* orthorhombic ordered Ga0.5Al0.5P (Pmc21): PBE+SOC electron band mass 0.32 m₀
* Na2InScO4 (P-3m1): DFT (PBEsol) electron band mass 0.31 m₀
* monoclinic Mg6SnZnSe8 (C2/m), (001) biaxial strain, ε = -1%: DFT (PBE) (remark: doubtful: the gap is so narrow that the bands may be inverted) electron band mass 0.28 m₀
* monoclinic TiGe2O6 (C2), (010) biaxial strain, ε = -1%: DFT (PBE) electron band mass 1.45 m₀
* galena (PbS) (Fm-3m), at 2 GPa: GLLB-SC electron band mass 0.18 m₀ [observed: PbS (halite, Fm-3m) at ambient pressure: electron mass 0.16 m_e (density-of-states)]
* MgCdZrGeO6 (R3): r2SCAN meta-GGA electron band mass 0.38 m₀
* α-LiSiNO, -2.4% uniaxial strain parallel to [010]: PBE+D3 electron band mass 0.49 m₀
* monoclinic ordered Cd0.5Zn0.5Cl2 (P2/m): PBE+D3(BJ) electron band mass 0.37 m₀
* trigonal LaLuO3 (P3m1): DFT-LDA electron band mass 1.09 m₀
* tetragonal Ba2SrTi3O9 (P4mm): vdW-DF-cx electron band mass 0.62 m₀
* SrCaTiO4 (I4mm): DFT (PBE) (remark: doubtful) electron band mass 0.62 m₀
* tetragonal SnZnO2 (P4mm): PBE+D3 (remark: doubtful) electron band mass 0.32 m₀
* YAl3O6 (C2/m), -1.2% biaxial strain in the (001) plane: GLLB-SC electron band mass 0.45 m₀
* hexagonal ordered Cs0.5Rb0.5MgF3 (P-6m2): DFT-LDA electron band mass 0.47 m₀
* HfGe2TiO8 (C2/m): GLLB-SC electron band mass 0.57 m₀
* rhombohedral ordered In0.5Ga0.5AlO3 (R32), R32 atomic arrangement with 100% mixed pairs: mBJ electron band mass 0.37 m₀
* Pb3Hf2SnO9 (Cm): revPBE (remark: doubtful) electron band mass 0.36 m₀
* monoclinic ZrCl4 (P2/c), under an applied pressure of 8 GPa: GLLB-SC electron band mass 1.08 m₀
* monoclinic AlB4N3As2 (Cm): r2SCAN+D3(BJ) electron band mass 0.55 m₀
* laffittite (AgHgAsS3): DFT (PBEsol) electron band mass 0.65 m₀
* Ruddlesden–Popper Sr3Ti2O7 (I4/mmm), (001) biaxial strain, ε = -2%: DFT (PBE) electron band mass 0.59 m₀
* cubic NaH (Fm-3m): DFT-LDA electron band mass 0.45 m₀
* monoclinic ordered ScIn0.5Al0.5O3 (Cm), fixed Sc2GaAlO6 cell: DFT (PBE) electron band mass 0.42 m₀
* α-CsPbI3: DFT (PBE) electron band mass 0.18 m₀
* Al2BN3 (P3m1): DFT (PBEsol) (remark: doubtful) electron band mass 0.67 m₀
* MgO (Fm-3m): revPBE+D3(BJ) electron band mass 0.36 m₀
* monoclinic Ge2SiN4 (Cc), +3% biaxial strain in (100), no Poisson relaxation: DFT (PBEsol) electron band mass 0.26 m₀
* spinel CdIn2S4: DFT-LDA electron band mass 0.11 m₀ [observed: electron mass 0.19 m_e (single crystal, density-of-states mass from Seebeck and Hall measurements)]
* tetragonal KYZr2O6 (P4/mmm), fixed KLaZr2O6 cell: DFT (PBEsol) (remark: doubtful) electron band mass 0.52 m₀
* rhombohedral BiScO3 (R3c), (0001) biaxial strain, ε = -0.5%: LDA+SOC electron band mass 0.82 m₀
* tetragonal SbAlO3 (P4mm): DFT-LDA electron band mass 0.32 m₀
* rhombohedral CsZnAs3O6 (R3): DFT (PBEsol) electron band mass 0.88 m₀